{"compound": "C7H5Br2NO2", "space_group": "No. 2", "system": "under uniaxial strain of +3% in the [001] direction, other dimensions fixed", "method": "r2SCAN+D3(BJ)", "mh* (harmonic average over directions) [m0]": 2.959}
{"compound": "murdochite-type MnMg6O8", "system": "uniaxially strained by -0.5% along [001]", "method": "HSE06", "theoretical energy band gap [eV]": 4.2}
{"compound": "PbH3Br", "space_group": "Cmc21", "system": "at 7.5 GPa", "method": "rVV10", "average electron effective mass [m0]": 0.24}
{"compound": "Nb3Co2Rh", "space_group": "Cm", "system": "at 6 GPa", "method": "PET-OMat-S (machine-learned potential)", "V/N [Å³ per atom]": 14}
{"compound": "ZrGe4SiN8", "space_group": "No. 82", "method": "PBEsol", "εs": 17}
{"compound": "InMnGe", "space_group": "No. 107", "method": "PBEsol", "electronic density of states near the Fermi level (within about 0.2 eV) [states/eV per atom]": 0.558, "average Fermi velocity [10⁵ m/s]": 3.503, "spin polarisation of the electronic states near the Fermi level [%]": 8.05, "largest local spin magnetic moment μ_spin [μ_B]": 1.869}
{"compound": "In4N2AsSb", "space_group": "No. 156", "method": "LDA", "E_f [eV per atom]": 0.1}
{"compound": "C12H16NiO2S8", "space_group": "No. 2", "system": "pressure: 2 GPa", "method": "r2SCAN+D3(BJ)", "V/N [Å³ per atom]": 11, "lab value": "C12H16NiO2S8 (P-1) at ambient pressure: volume 12.35 Å³/atom (150 K, diffraction)"}
{"compound": "InTiSc2O6", "space_group": "No. 146", "method": "PBEsol", "electronic density of states near the Fermi level (within about 0.2 eV) [states/eV per atom]": 0.418, "spin polarisation of the electronic states near the Fermi level [%]": 66.22, "largest local spin magnetic moment μ_spin [μ_B]": 0.621}
{"compound": "Sr2NiO3Br", "space_group": "P4/nmm", "system": "on the lattice of Sr2NiO3Cl", "method": "PBEsol", "magnetization M [Bohr magnetons per atom]": 0.1}
{"compound": "AlGa3NSb3", "space_group": "No. 25", "method": "PBEsol", "electronic density of states near the Fermi level (within about 0.2 eV) [states/eV per atom]": 0.144}
{"compound": "La6TaO12", "space_group": "R-3", "method": "r²SCAN", "E_f [eV per atom]": -3.6}